First-principles data

v2-sregTM gives C-site O (OC) (next to 4 Hf and 2 Zr) in Zr₃Hf₂C₅ [C2/m, No. 12] (1 in 15) an electronic density of states near the Fermi level (within about 0.4 eV) of 0.155 states/eV per atom. r2SCAN predicts that a neutral Pd antisite on the Au site (PdAu) (next to 1 Al, 7 Au and 4 Pd) in AlAu₃Pd [C2/m, No. 12] (30-atom cell) has a mean outward NN displacement Δr around the defect of -0.020 Å and a largest host-atom relaxation distance of 0.066 Å. HSE03 gives ScZr4In5 [P4/mmm] an electronic density of states near the Fermi level (within about 0.2 eV) of 0.612 states/eV per atom. PBEsol predicts that Ru₂Ba₃O₇ [I4/mmm, No. 139] (remark: doubtful) has a heat of formation of -2.03 eV atom⁻¹. LDA gives Ga-site As (AsGa) in GaTa₂C MAX phase (1 in 8) an electronic density of states near the Fermi level (within about 0.4 eV) of 0.394 states/eV per atom. rVV10 predicts that Nb substituting for Hf in HfSe3 [P21/m] (1 in 8) has a unit-cell parameter a of 5.408 Å, a b of 3.747 Å, a lattice parameter c of 9.498 Å, an average of the 8 shortest interatomic distances from the doping site of 2.747 Å and a per-atom volume change ΔV/V0 of -2.010 %. rev-vdW-DF2 predicts that MoIr5 [C2/m] has a calculated band-gap energy of 0.00 eV. MACE-MPA-0 (machine-learned potential) gives Al₂GaCo₃ [P4/mmm, No. 123] a compression modulus of 186 GPa. PBEsol gives Eu-site Lu (LuEu) (site 2 of 2) in Eu₂SiS₄ [P2₁/m, No. 11] (25% Lu) a unit-cell parameter a of 6.306 Å, a b of 6.342 Å, a lattice parameter c of 7.774 Å, an average of the 6 shortest interatomic distances from the doping site of 2.761 Å and a per-atom volume change ΔV/V0 of -5.458 %. r2SCAN predicts that Ag₅ZrMg₄ [P4/mmm, No. 123] has a heat of formation of -0.17 eV atom⁻¹. optB88-vdW predicts that HfV₂MgO₆ [R3, No. 146] has a largest atomic spin magnetic moment of 1.855 μB. HSE06 predicts that AgRbH₂Br₄ [I222, No. 23] has a calculated direct band gap of 4.369 eV. PBEsol gives a neutral Al-site vacancy (VAl) (next to 6 Ni) in AlAuNiHf [P3̄m1, No. 164] (32-atom cell) an electronic density of states near the Fermi level (within about 0.4 eV) of 0.492 states/eV per atom. HSE06 gives the (11-20) surface of CsGaBiH [P3m1] (9.1 Å film) (remark: doubtful: it includes the strain energy of another functional's geometry) a surface energy of 0.28 J m⁻². r²SCAN+SOC gives Ir-site Fe (FeIr) in Ir₃Ti₂Zr₃ [P6₃/mcm, No. 193] (8.33% Fe) an electronic density of states near the Fermi level (within about 0.4 eV) of 0.921 states/eV per atom. SCAN+rVV10 predicts that W-site Ta (TaW) (site 1 of 2) in CoRu₅W₂ [Amm2, No. 38] (1 in 8) (remark: doubtful: it includes the strain energy of another functional's geometry) has a substitution energy of -0.46 eV. HSE06 predicts that a neutral P antisite on the Ni site (PNi) in NiYP [P6₃/mmc, No. 194] (36-atom cell) has an electronic density of states near the Fermi level (within about 0.4 eV) of 0.373 states/eV per atom. HSE06 gives the Ru₅Cr(010) surface [Cm, No. 8] (8.0 Å film) a vacuum work function of 4.34 eV. PBEsol gives La₈Sb₃As₂S₃ [C2/m, No. 12] an electronic density of states near the Fermi level (within about 0.4 eV) of 0.382 states/eV per atom, a GH of 38.55 GPa, a polycrystalline Young's modulus (Hill) of 97.54 GPa, an excess enthalpy over a mechanical mixture of R3̄m La₈As₅S₃ and R3̄m La₈Sb₅S₃ of 32.53 meV/atom, a ν_VRH of 0.265 and a polycrystalline longitudinal sound velocity of 4.426 km s⁻¹. vdW-DF3-opt2 gives PtZr₂Ge₂ [C2/m, No. 12] a heat of formation of -0.90 eV atom⁻¹. PBEsol gives SrLi₂Na₂P₂ [R3̄m, No. 166] a compression modulus of 37 GPa. WC gives Al₃Ir₂La [P6/mmm, No. 191] an electronic density of states near the Fermi level (within about 0.4 eV) of 0.592 states/eV per atom. PBEsol predicts that Zn substituting for Ga in Sr5Ga2Bi [Fmmm] (1 in 8) has a unit-cell parameter a of 11.96 Å, a b of 12.01 Å, a lattice parameter c of 15.43 Å, an average distance from the impurity site to its closest neighbour of 2.533 Å and a per-atom volume change ΔV/V0 of 0.138 %. r2SCAN predicts that Fe-site Ni (Ni_Fe) in FeVF₆ [R3̄, No. 148] (1 in 4) has a calculated widest band gap in the vicinity of the Fermi level of 0.640 eV. r²SCAN+D3(BJ) gives a neutral H interstitial (Hᵢ) in Ti₄HfSe₈Te₂ [P3̄m1, No. 164] (45-atom cell, from the pure elements) an E_form of 0.44 eV. HISS+SOC predicts that the HgAg₂SiSe₃Te(010) surface [Cm, No. 8] (16.7 Å film) has a conduction band minimum below the vacuum level of 4.58 eV. r2SCAN predicts that Al3GaGe4O14 [P1] has an excess enthalpy over a mechanical mixture of C2/c Al₂Ge₂O₇ and C2/c Ga₂Ge₂O₇ of 1.558 meV/atom. LDA predicts that the (101) surface of Y3ScAg2 [P4/mmm] (13.6 Å film) has a vacuum work function of 2.92 eV. MGGAC predicts that a Be substitutional (BeGe) in lonsdaleite Ge (25% Be) has an optical reflectance for 589 nm light of 63.95 %, a refractive index at a wavelength of 589 nm of 0.748, an extinction coefficient at 589 nm of 2.291, a refractive index at a wavelength of 193 nm of 1.474 and an extinction coefficient at 193 nm of 2.414. HSE06 gives the RbIO₂F₂(100) surface [Pca2₁, No. 29] (4.2 Å film) a surface energy of 0.14 J m⁻². HSE06 predicts that Zr-site Ti (TiZr) in AuRh₂Zr₂ [P4/mbm, No. 127] (1 in 12) has an electronic density of states near the Fermi level (within about 0.4 eV) of 0.503 states/eV per atom. r²SCAN+rVV10 gives Co substituting for Ge in ilmenite-type MgGeO3 [R-3] (1 in 14) a calculated widest band gap in the vicinity of the Fermi level of 1.774 eV and a calculated ε(lowest unoccupied) − ε(highest occupied) of 0.749 eV. Experiment gives undoped MgGeO3 (Pbca) an optical gap of 5.68 eV (polycrystal, 295 K, diffuse reflectance).